Relaxed structures from a DFT study of Ce on Ge's site in GeSe2 (I-42d)

They can include metastable forms and reference structures, such as a clean host or a free molecule. Learned potentials proposed many of the starting structures, and made any amorphous part.

A periodic cell (1 Ce, 15 Ge and 32 Se atoms, charge -2, net moment 2 μB), relaxed in HSE06:
48
Lattice="-11.5864 0 0 0 -11.5864 0 -5.7932 -5.7932 9.6418" pbc="T T T"
Ge -5.802 -11.628 0.079
Ce -11.475 -11.725 0.416
Se -1.989 -1.913 1.031
Se -7.189 -7.299 1.141
Se -4.292 -4.331 1.069
Se -4.371 -10.198 1.308
Se -9.787 -9.615 1.262
Se -1.355 -7.214 1.278
Se -10.33 -4.301 1.276
Se -7.168 -1.529 1.321
Ge -5.781 -8.682 2.44
Ge -5.708 -3.023 2.446
Ge -12.005 -2.948 2.352
Ge -11.359 -8.509 2.486
Se -10.627 -12.854 3.204
Se -12.835 -10.068 3.551
Se -4.261 -7.259 3.553
Se -7.083 -4.466 3.644
Se -4.379 -13.171 3.771
Se -7.167 -10.021 3.793
Se -13.096 -4.448 3.823
Se -10.107 -7.078 3.892
Ge -8.724 -2.833 4.492
Ge -14.387 -8.709 4.73
Ge -8.647 -8.582 4.958
Ge -14.531 -3.005 4.979
Se -7.27 -13.02 5.861
Se -4.229 -10.22 5.858
Se -12.942 -7.238 5.872
Se -10.127 -4.228 5.887
Se -13.041 -13.128 6.111
Se -10.081 -10.126 6.053
Se -7.278 -7.144 6.225
Se -4.314 -4.464 6.238
Ge -8.654 -11.671 7.147
Ge -14.443 -11.588 7.211
Ge -14.4 -5.991 7.265
Ge -8.738 -5.549 7.26
Se -7.226 -10.229 8.345
Se -10.201 -7.117 8.343
Se -10.11 -13.055 8.411
Se -15.91 -12.99 8.401
Se -15.617 -7.551 8.406
Se -13.057 -16.048 8.494
Se -7.395 -15.791 8.528
Se -13.033 -10.178 8.472
Ge -11.541 -11.62 9.62
Ge -5.79 -11.591 9.622

A periodic cell (16 Ge and 32 Se atoms), relaxed in HSE06:
48
Lattice="-11.5864 0 0 0 -11.5864 0 -5.7932 -5.7932 9.6418" pbc="T T T"
Se -10.166 -10.145 1.206
Se -4.372 -10.147 1.204
Se -7.209 -7.247 1.174
Se -1.427 -7.249 1.177
Se -10.173 -4.35 1.179
Se -4.37 -4.354 1.176
Se -7.218 -1.46 1.186
Se -1.433 -1.453 1.19
Ge -11.588 -8.682 2.396
Ge -5.788 -8.681 2.396
Ge -11.595 -2.904 2.39
Ge -5.793 -2.91 2.387
Se -10.133 -13.071 3.584
Se -4.343 -13.073 3.592
Se -13.031 -10.1 3.61
Se -7.237 -10.099 3.603
Se -10.134 -7.251 3.596
Se -4.338 -7.255 3.595
Se -13.03 -4.332 3.604
Se -7.238 -4.333 3.594
Ge -8.693 -8.68 4.804
Ge -2.903 -8.683 4.81
Ge -8.688 -2.906 4.793
Ge -2.901 -2.909 4.802
Se -13.066 -13.045 6.004
Se -7.267 -13.04 5.993
Se -10.115 -10.143 5.995
Se -4.322 -10.146 6.002
Se -13.066 -7.248 6.03
Se -7.268 -7.248 6.025
Se -4.324 -4.354 6.012
Se -10.115 -4.348 6.005
Ge -14.485 -11.591 7.208
Ge -8.69 -11.59 7.198
Ge -14.488 -5.793 7.228
Ge -8.687 -5.786 7.221
Se -13.034 -15.956 8.428
Se -7.238 -15.949 8.426
Se -15.926 -13.016 8.418
Se -10.132 -13.016 8.405
Se -13.029 -10.165 8.403
Se -7.239 -10.17 8.404
Se -15.93 -7.214 8.44
Se -10.132 -7.208 8.428
Ge -11.583 -11.591 9.606
Ge -5.796 -11.594 9.614
Ge -11.589 -5.794 9.634
Ge -5.8 -5.79 9.637

A periodic cell (1 Ce, 15 Ge and 32 Se atoms, charge +2), relaxed in DD-RSH-CAM:
48
Lattice="-11.5864 0 0 0 -11.5864 0 -5.7932 -5.7932 9.6418" pbc="T T T"
Ge -11.563 -5.804 0.057
Ge -5.794 -11.62 0.18
Ge -5.854 -5.74 0.217
Se -10.699 -10.692 1.025
Se -0.843 -0.71 0.959
Se -10.142 -4.23 1.119
Se -1.417 -7.272 1.24
Se -4.333 -10.26 1.437
Se -7.201 -7.325 1.356
Se -4.39 -4.313 1.391
Se -7.24 -1.438 1.388
Ge -11.438 -2.579 2.199
Ge -11.702 -8.897 2.366
Ge -5.735 -8.723 2.561
Ge -5.794 -2.848 2.591
Se -13.107 -3.887 3.196
Se -10.035 -7.558 3.362
Se -10.01 -12.928 3.603
Se -13.098 -10.238 3.668
Se -7.097 -10.197 3.843
Se -4.302 -7.295 3.755
Se -7.205 -4.344 3.766
Se -4.516 -12.934 3.904
Ge -14.341 -14.203 4.76
Ge -8.733 -8.871 4.823
Ge -8.883 -3.027 4.767
Ge -14.387 -8.715 4.915
Se -10.542 -4.511 5.527
Se -3.788 -4.556 5.748
Se -12.688 -7.325 5.782
Se -10.14 -10.244 6.109
Se -4.222 -10.174 6.125
Se -7.591 -7.077 6.058
Se -12.93 -13.033 6.197
Se -7.501 -13.401 6.319
Ge -9.246 -5.674 7.104
Ge -13.97 -5.95 7.163
Ge -8.766 -11.654 7.418
Ge -14.402 -11.585 7.365
Ce -5.744 -5.377 7.734
Se -15.398 -7.306 8.349
Se -8.228 -15.572 8.427
Se -7.209 -10.216 8.438
Se -12.842 -15.952 8.485
Se -15.874 -13.035 8.548
Se -13.053 -10.127 8.617
Se -10.19 -7.246 8.556
Se -10.236 -12.983 8.665

A periodic cell (1 Ce, 15 Ge and 32 Se atoms, charge +1, net moment 1 μB), relaxed in DD-RSH-CAM:
48
Lattice="-11.5864 0 0 0 -11.5864 0 -5.7932 -5.7932 9.6418" pbc="T T T"
Ce -10.302 -0.664 0.926
Se -1.405 -7.162 1.111
Se -7.25 -7.137 1.052
Se -4.476 -10.148 1.19
Se -4.378 -4.312 1.16
Se -7.192 -1.527 1.181
Se -9.801 -9.385 1.301
Se -10.192 -4.299 1.263
Se -1.342 -1.589 1.417
Ge -5.897 -8.613 2.277
Ge -11.556 -8.389 2.507
Ge -5.802 -2.992 2.466
Ge -11.788 -3.163 2.609
Se -12.991 -10.034 3.422
Se -7.599 -9.931 3.376
Se -4.365 -13.111 3.605
Se -4.427 -7.292 3.561
Se -7.275 -4.393 3.64
Se -10.295 -13.302 3.851
Se -10.335 -6.949 3.916
Se -13.117 -4.565 3.884
Ge -2.925 -8.746 4.685
Ge -8.891 -8.518 4.868
Ge -2.938 -2.941 4.851
Ge -8.552 -14.505 4.956
Se -4.32 -10.245 5.832
Se -7.18 -12.877 5.943
Se -13.105 -7.334 5.946
Se -13.073 -13.084 6.024
Se -10.18 -10.151 5.965
Se -7.258 -7.335 6.021
Se -4.395 -4.31 6.066
Se -9.824 -4.293 6.386
Ge -14.607 -5.939 7.069
Ge -14.481 -11.583 7.153
Ge -8.669 -11.515 7.175
Ge -8.395 -5.837 7.474
Se -16.267 -7.354 7.87
Se -15.994 -12.931 8.351
Se -10.128 -12.947 8.358
Se -13.083 -10.111 8.359
Se -7.281 -10.055 8.406
Se -13.299 -16.148 8.512
Se -10.064 -7.215 8.483
Se -6.581 -16.489 8.63
Ge -11.576 -11.505 9.534
Ge -5.797 -11.472 9.57
Ge -11.608 -5.828 9.584

A periodic cell (1 Ce, 15 Ge and 32 Se atoms, charge -2, net moment 2 μB), relaxed in DD-RSH-CAM:
48
Lattice="-11.5864 0 0 0 -11.5864 0 -5.7932 -5.7932 9.6418" pbc="T T T"
Ge -5.804 -0.041 0.069
Ce -11.512 -11.684 0.436
Se -1.982 -1.955 1.027
Se -7.175 -7.298 1.133
Se -4.298 -4.333 1.054
Se -4.389 -10.199 1.31
Se -9.774 -9.61 1.303
Se -1.339 -7.22 1.277
Se -10.324 -4.325 1.286
Se -7.156 -1.533 1.31
Ge -5.779 -8.672 2.445
Ge -11.991 -2.966 2.353
Ge -5.702 -3.026 2.438
Ge -11.354 -8.5 2.508
Se -10.641 -12.867 3.22
Se -12.832 -10.06 3.566
Se -4.253 -7.258 3.554
Se -7.062 -4.476 3.636
Se -4.367 -13.179 3.756
Se -7.16 -10.011 3.797
Se -13.091 -4.461 3.821
Se -10.115 -7.073 3.915
Ge -8.71 -2.84 4.465
Ge -14.392 -8.707 4.739
Ge -8.643 -8.576 4.959
Ge -14.524 -3.013 4.964
Se -7.278 -13.022 5.843
Se -4.233 -10.214 5.864
Se -12.967 -7.242 5.905
Se -10.118 -4.216 5.867
Se -13.058 -13.123 6.1
Se -10.065 -10.124 6.053
Se -7.286 -7.139 6.229
Se -4.31 -4.45 6.234
Ge -8.649 -11.678 7.142
Ge -14.451 -11.589 7.209
Ge -8.748 -5.542 7.246
Ge -14.421 -5.98 7.282
Se -7.215 -10.247 8.339
Se -10.192 -7.111 8.343
Se -10.107 -13.06 8.401
Se -15.904 -13 8.398
Se -15.65 -7.514 8.439
Se -13.059 -16.045 8.494
Se -7.421 -15.772 8.51
Se -13.035 -10.185 8.462
Ge -11.538 -11.622 9.603
Ge -5.779 -11.602 9.617
